compound; space group; case; method; remark; result; experimental value
CeCuOS; No. 129; -; vdW-DF2; -; "near-Fermi-level density of states (DOS, window half-width ≈ 0.2 eV) 1.234 states/eV per atom; spin polarization P close to the Fermi level 97.74 %; maximum local spin moment 0.908 μ_B"; -
HfSSe; No. 15; ultrathin sheet, number of layers: 2; r2SCAN; -; E_vac − E_CBM 5.04 eV; -
Cu3Sn; No. 194; (0001) slab, t_film = 8.5 Å; r2SCAN; -; "average nearest-neighbour interatomic distance 2.605 angstrom; slab thickness between the outermost nuclei 6.764 angstrom; shortest interatomic distance 2.551 angstrom"; -
ordered MgS0.2Se0.8; No. 71; -; r²SCAN+D3(BJ); -; theoretical smallest direct gap 2.469 eV; -
Ag3CuIn; No. 62; (100) slab, t_film = 3.5 Å; LDA; -; near-Fermi-level density of states (DOS, window half-width ≈ 0.2 eV) 0.468 states/eV per atom; -
Sn2Si5C; No. 6; -; r2SCAN; -; "density ρ 3.941 g/cm^3; average nearest-neighbour interatomic distance 2.201 angstrom; lattice constant a 6.695 angstrom; lattice constant b 3.874 angstrom; lattice parameter c 6.765 angstrom; ∠(a, c) of the conventional cell 110.6 degrees"; -
L12 trinickel aluminide; -; -; HSE06; -; "near-Fermi-level density of states (DOS, window half-width ≈ 0.4 eV) 0.239 states/eV per atom; spin polarization P close to the Fermi level 5.42 %; maximum local spin moment 0.519 μ_B"; ordered moment 0.075 μB (cubic Cu3Au type (L1_2), for Ni, magnetisation)
Cu4Zn5; No. 139; Cd substitutional on Zn (next to 6 Cu and 6 Zn), 1/15 substitution; SOGGA; -; near-Fermi-level density of states (DOS, window half-width ≈ 0.4 eV) 0.241 states/eV per atom; -
TiBiAl2O6; No. 146; neutral Li at an interstitial site, supercell of 40 atoms; HSE06; -; "total magnetization of the cell 5 μ_B; maximum local spin moment 1.088 μ_B"; -
RhCo2; P4/nmm; (100) surface, 3.9 Å film; optPBE-vdW; doubtful: it includes the strain energy of another functional's geometry; γ_surf 2.42 J/m2; -
α-PbO2-type tin(IV) oxide; -; Si substitutional on O, 1/16 substitution; DD-r²SCANH; -; theoretical highest occupied to lowest unoccupied eigenvalue gap 2.137 eV; -
In3Te; No. 62; (001) slab, t_film = 16.1 Å; r2SCAN; -; theoretical band gap 0.00 eV; -
orthorhombic beryllium silicon nitride; -; (100) slab, t_film = 5.0 Å; BEEF-vdW; -; ionisation energy 5.94 eV; -
Sc7Co2Se2; No. 44; (010) slab, t_film = 20.7 Å; HSE06; -; work function Φ 3.66 eV; -
orthorhombic iron disilicide; -; Br substitutional on Fe (site 2 of 2), 1/16 substitution; r²SCAN+rVV10; -; "total magnetization of the cell 1 μ_B; maximum local spin moment 0.508 μ_B"; -
MgAs2P2; P21/c; -; r2SCAN; -; "hole conductivity effective mass (directional harmonic mean) 0.301 m0; median of the optical transition energies 4.348 eV; energy relative to the composition-weighted average of MgP4 and MgAs4 in their P21/c forms 36.20 meV/atom"; -
Y6IrO12; R-3; -; PBEsol+SOC; doubtful; "maximum local spin moment 1.294 μ_B; largest orbital moment magnitude on any atom 0.122 μ_B"; -
NaVF4; P21/c; (001) surface, 7.3 Å film; HSE06; -; theoretical band gap 3.26 eV; -
L12 Ni3Ge; -; Sc substitutional on Ni, 1/24 substitution; MS1; -; near-Fermi-level density of states (DOS, window half-width ≈ 0.4 eV) 0.605 states/eV per atom; -
CdHgOSe; No. 29; (100) slab, t_film = 13.4 Å; HSE12s+SOC; -; theoretical smallest direct gap 1.036 eV; -
L11 AuCu; -; (10-10) slab, t_film = 12.2 Å; HSE06; -; work function Φ 4.74 eV; -
Ir2RhGa6; P-3m1; Cd substituting for Ga (next to 4 Ir), 1 in 24; LDA; -; near-Fermi-level density of states (DOS, window half-width ≈ 0.4 eV) 0.418 states/eV per atom; -
antimony oxysulfide; No. 36; -; HSE06; -; formation energy -0.49 eV atom⁻¹; -
Hf3S2SeTe3; -; sheet; r2SCAN; -; ionisation energy 4.95 eV; -
NbW; No. 65; (010) slab, t_film = 4.5 Å; WC; -; theoretical band gap 0.00 eV; -
BaAuSn3; I4mm; (100) surface, 10.0 Å film; mBEEF; doubtful; near-Fermi-level density of states (DOS, window half-width ≈ 0.2 eV) 0.310 states/eV per atom; -
CsCu2Cl2I; No. 11; (100) slab, t_film = 14.1 Å; PBEsol; -; E_vac − E_CBM 2.37 eV; -
Cu5In; No. 65; -; LDA; doubtful: it includes the strain energy of another functional's geometry; formation energy 0.03 eV atom⁻¹; -
LuBiO2; No. 166; (11-20) slab, t_film = 3.4 Å; HSE06; -; ionisation energy 3.98 eV; -
ordered HfGa0.5Al1.5; No. 166; neutral antisite Al on the Ga sublattice, supercell of 24 atoms; r²SCAN+SOC; -; near-Fermi-level density of states (DOS, window half-width ≈ 0.4 eV) 0.315 states/eV per atom; -
Ti2W3C2N3; No. 156; neutral N monovacancy (site 3 of 3), supercell of 40 atoms; PBEsol; -; maximum local spin moment 0.000 μ_B; -
Pd6SnTe2; No. 157; Br substitutional on Te, 1/12 substitution; PBEsol; -; "lattice constant a 7.412 angstrom; lattice parameter c 3.256 angstrom; average distance from the impurity site to the 11 nearest atoms 2.907 angstrom; relative variation of the volume per atom -0.153 %"; -